DFT (PBEsol) run on SrHOBr in P63mc finished: lowest zone-centre optic mode frequency (negative when imaginary) = 34.32 1/cm, ε∞ (isotropic average) = 3.128, mean long-wavelength refractive index = 1.769, Δn (ne − no) = -0.010
SevenNet-0 (machine-learned potential) run on Ga4GeSb2Se in I-42m finished: average volume per atom = 27 Å³/atom
r2SCAN meta-GGA run on NbSi2 in Cmcm finished: average volume per atom = 15 Å³/atom; vs observed: NbSi2 (P6222): volume = 14.60 Å³/atom (diffraction)
OFR2 run on ZrBaP2 in R-3m finished: formation energy from the elements = -1.3 eV per atom